Computed values

Task: estimate the CHGNet 0.3.0 (machine-learned potential) result for MgSn2O3 (Cmc21).
Answer: volume 18 Å³ per atom

Q: What does SCAN give for gamma-silver(I) iodide (initialized as B3 (zinc blende))?
A: The volume is 35 Å³ per atom.
In experiments on AgI (F-43m), the volume is 34.31 Å³/atom (diffraction).

Task: estimate the r2SCAN+D3(BJ) result for CuPt-ordered GaP0.5As0.5.
Answer: volume 21 Å³ per atom

Task: estimate the PBE result for PtIn2 (Fm-3m).
Answer: volume 23 Å³ per atom
Experimentally, it has a volume of 21.48 Å³/atom (diffraction).

Task: estimate the rVV10 result for wurtzite zinc(II) selenide.
Answer: volume 24 Å³ per atom
In the lab, it shows a volume of 22.39 Å³/atom (diffraction).

Task: estimate the PBEsol result for Ni3Sn2Bi2 (C2/m) (+1.5% biaxial strain parallel to (001)).
Answer: volume 19 Å³ per atom

Q: What does rigid-ion Morse (force field) give for TiZr2O6 (Immm) (P = 7.5 GPa)?
A: The volume is 10 Å³ per atom.

Q: What does PBEsol give for In6Sn (C2/m) (+1.5% biaxial strain parallel to (001))?
A: The volume is 26 Å³ per atom.